First-principles data

MACE-MPA-0 (machine-learned potential) run on (001)-oriented titanium monoarsenide surface [#198], t_film = 5.0 Å finished: γ_surf = 0.39 J m-2
r2SCAN meta-GGA run on Ir2BaAs2 [#139] finished: unit cell dimension a = 4.068 Å, unit cell dimension c = 13.00 Å, D_calc = 10.37 g cm⁻³, nearest-neighbor distance averaged over all atoms = 2.653 Å, minimum atomic pair distance r_min = 2.459 Å; vs lab value: a = 4.052, c = 12.787 Å (polycrystal, 295 K, powder X-ray diffraction)
GGA-PBEsol run on NbLi2O3 [#12], cadmium substituting for lithium (site 3 of 3), 1/12 substitution finished: energy of substitution = 4.17 eV
r²SCAN+rVV10 run on NbRu2Pt [P4/mmm], Ta substituting for Nb, 1 in 8 finished: energy of substitution = -0.23 eV
GGA-PBEsol run on α-cristobalite BeF2 [P41212], O substituting for F, 1 in 16 finished: net magnetic moment of the simulation cell (spin only) = 1 Bohr magnetons, largest on-site spin moment = 0.709 Bohr magnetons
PBEsol+DMFT run on ScCo4Sb2 [P42/mnm] finished: maximum dynamically screened moment of a d shell in the paramagnetic state = 0.560 Bohr magnetons, largest equal-time local magnetic moment of any d shell = 1.503 Bohr magnetons, effective mass enhancement = 1.857
rVV10 run on SbSeO [#5], nanosheet, 1 layer thick finished: EA = 3.79 eV
r²SCAN+rVV10 run on sulphotsumoite (Bi3Te2S), nickel substituting for bismuth (next to 3 S), 1/18 substitution (remark: doubtful) finished: energy of substitution = 1.27 eV
HSE06 hybrid DFT run on AgPtF4 [#69], iridium substituting for platinum, 1/4 substitution (remark: doubtful: it relaxed to a cell whose proportions differ from the given one's by over 8%) finished: DOS within ~0.4 eV of EF = 0.014 states/eV per atom, net magnetic moment of the simulation cell (spin only) = 5 Bohr magnetons, largest on-site spin moment = 1.286 Bohr magnetons
EAM (force field) run on Ni5Co3Ti [#44] finished: Voigt–Reuss–Hill shear modulus = 68.00 GPa, Young's modulus E in the Hill approximation = 179.3 GPa, highest Gamma-point phonon wavenumber of the calculated cell = 318.7 cm⁻¹, energy of mixing ΔE_mix (reference states: TiNi8 and TiCo8, both in space group I4/mmm) = 1.564 meV/atom, ν (Hill average) = 0.319, isotropic aggregate VP = 5.563 km/s
r2SCAN meta-GGA run on La3GeS2 [#164], silicon substituting for germanium, 1/4 substitution finished: energy of substitution = 0.48 eV
rVV10 run on Mo2Se3Te [#12] finished: enthalpy of formation = -0.48 eV atom⁻¹
GGA-PBEsol run on Al2Ti6C, (111)-oriented slab, thickness t ≈ 14 Å (ordered-cell indices), Cd substitution at the outermost Al sites finished: net spin moment = 0.22 μB/atom
r²SCAN+D3(BJ) run on BaTiO3 [C2221] finished: enthalpy of formation = -3.45 eV atom⁻¹; vs lab value: BaTiO3 (P4mm): formation enthalpy = -1659.8 kJ/mol (298 K)
HSE06 hybrid DFT run on IrAg2CuAl4 [P3m1] finished: DOS within ~0.4 eV of EF = 0.209 states/eV per atom
r²SCAN+SOC run on NbLaSi3 [#194] finished: DOS within ~0.4 eV of EF = 0.409 states/eV per atom
r2SCAN meta-GGA run on (10-10)-oriented NiScLaP2 surface [#186], t_film = 6.9 Å finished: DOS within ~0.2 eV of EF = 0.547 states/eV per atom
HSE06 hybrid DFT run on Sc4Y3GdO12 [#6] finished: enthalpy of formation = -3.71 eV atom⁻¹
MACE-MPA-0 (machine-learned potential) run on Nb4CrFeB4 [P4/m] finished: average volume per atom = 11.4 Å³ per atom
GGA-PBEsol run on lithium niobate-type magnesium titanium trioxide, sodium substituting for titanium, 1/8 substitution finished: net magnetic moment of the simulation cell (spin only) = 3 Bohr magnetons, largest on-site spin moment = 0.536 Bohr magnetons
SCAN run on TaMoS2Se2 [#187], neutral sulfur-site vacancy, cell size N_atoms = 24 finished: DOS within ~0.4 eV of EF = 0.194 states/eV per atom
rev-vdW-DF2 run on Ta4Te7S [#6] finished: D_calc = 8.855 g cm⁻³, nearest-neighbor distance averaged over all atoms = 2.705 Å, unit cell dimension a = 6.297 Å, b lattice parameter = 3.637 Å, unit cell dimension c = 13.67 Å, lattice angle β of the conventional cell = 99.03 deg
DD-r²SCANH run on Al7GaAs8 [#38], neutral arsenic-site vacancy (site 3 of 5), cell size N_atoms = 64 finished: calculated largest gap near EF = 1.199 eV, net magnetic moment of the simulation cell (spin only) = 1 Bohr magnetons, largest on-site spin moment = 0.149 Bohr magnetons
GGA-PBEsol run on AlB2-type YB2 [P6/mmm], Cr substituting for Y, 1 in 8 finished: energy of substitution = 1.45 eV
GGA-PBEsol run on MnPd4 [I4/m] (remark: not the ground state) finished: average volume per atom = 14.5 Å³ per atom
GGA-PBEsol run on (110)-oriented SnSi2Ge3 surface [#36], 7.9-Å-thick slab passivated with hydrogen finished: surface energy referenced to the bulk and molecular H2 = 0.239 J m-2
HISS run on zinc telluride [#216], molybdenum substituting for zinc, 1/16 substitution (remark: doubtful) finished: calculated largest gap near EF = 2.189 eV; vs lab value: undoped ZnTe (F-43m): band gap = 2.26 eV (bulk)
GGA-PBEsol run on Ga4AlN3As2 [#1] (remark: doubtful) finished: ε(0) = 14.8
r2SCAN meta-GGA run on (11-20)-oriented GaAgAu2Sc4 surface [#166], t_film = 7.1 Å finished: nearest-neighbor distance averaged over all atoms = 2.815 Å, separation of the film's two opposite outermost atomic planes = 5.385 Å, minimum atomic pair distance r_min = 2.707 Å
HSE06 hybrid DFT run on PtMgO3 [#161], copper substituting for magnesium, 1/8 substitution finished: calculated E_gap (HOMO-LUMO) = 2.341 eV, net magnetic moment of the simulation cell (spin only) = 1 Bohr magnetons, largest on-site spin moment = 0.792 Bohr magnetons
r2SCAN meta-GGA run on Zn6IrBa2 [#164] finished: D_calc = 6.927 g cm⁻³, nearest-neighbor distance averaged over all atoms = 2.711 Å, unit cell dimension a = 6.355 Å, unit cell dimension c = 5.889 Å, mean interatomic distance between barium and its 18 nearest neighbouring atoms = 3.620 Å
r2SCAN meta-GGA run on InSc2N3 [#15] finished: calculated largest gap near EF = 1.758 eV, calculated E_gap (HOMO-LUMO) = 1.758 eV